Band gap, by material and method

CsYHgSe3 (Cmcm)
- expt.: 2.54 eV (single crystal, (001) face, single-crystal optical absorption)
- calculated, DFT-PBE: 1.40 eV
- calculated, GW (G₀W₀@r2SCAN): 2.83 eV
- calculated, DFT (LDA): 1.29 eV

Ba2ZnTeO6 (R-3m)
- expt.: 3.52 eV (12-layer polytype, powder, UV-visible absorption)
- calculated, DFT-PBEsol: 2.04 eV
- calculated, mBJ: 3.93 eV
- calculated, DFT-r2SCAN: 2.77 eV

Nb3Bi (Pm-3n)
- expt.: 0 eV (A15, a metal, no gap)
- calculated, DFT-PBE: 0.00 eV
- calculated, DFT-PBEsol: 0.00 eV
- calculated, DFT-r2SCAN: 0.00 eV

LiMo6S8 (R-3)
- expt.: 0 eV (a metal, no gap)
- calculated, DFT-PBEsol: 0.00 eV
- calculated, DFT-r2SCAN: 0.00 eV
- calculated, DFT-PBE: 0.00 eV

zinc-blende CdTe (F-43m)
- expt.: 1.47 eV (zinc blende, 298 K)
- expt.: 1.5 eV (zinc blende)
- expt.: 1.56 eV (bulk)
- expt.: 1.4 eV (p-type electrode)
- calculated, DFT-HSE06: 1.51 eV
- calculated, mBJ: 1.73 eV
- calculated, GW (G₀W₀@PBEsol): 1.37 eV

hexagonal Mn2P
- expt.: 0 eV (a metal, no gap)
- calculated, DFT-r2SCAN: 0.00 eV
- calculated, r2SCAN+rVV10: 0.00 eV

delafossite AgFeO2 (R-3m)
- expt.: 1.82 eV (optical gap, 3-layer polytype, powder, diffuse reflectance)
- calculated, DFT-r2SCAN: 0.93 eV
- calculated, DFT-PBE: 0.22 eV
- calculated, GW (G₀W₀@r2SCAN): 2.05 eV

elpasolite Cs2NaVCl6
- expt.: 2.64 eV (optical absorption)
- calculated, DFT-PBE: 0.19 eV

BaPt2Sb2 (P4/nmm)
- expt.: 0 eV (CaBe2Ge2 type, a metal, no gap)
- calculated, DFT-HSE06: 0.00 eV
- calculated, r2SCAN+rVV10: 0.00 eV
- calculated, DFT-r2SCAN: 0.00 eV

rock-salt CsF
- expt.: 9.9 eV (rocksalt)
- calculated, DFT-PBE: 5.30 eV
- calculated, DFT-r2SCAN: 6.11 eV
- calculated, DFT (LDA): 5.39 eV

ScCo (Pm-3m)
- expt.: 0 eV (CsCl type, a metal, no gap)
- calculated, DFT-r2SCAN: 0.00 eV
- calculated, DFT-PBEsol: 0.00 eV
- calculated, DFT-PBE: 0.00 eV

Eu3InP3 (Pnma)
- expt.: 0.5 eV (approximate, from ln rho = Eg/2kT fit over 130-300 K, resistivity vs temperature)
- calculated, DFT-HSE06: 0.17 eV
- calculated, r2SCAN+rVV10: 0.00 eV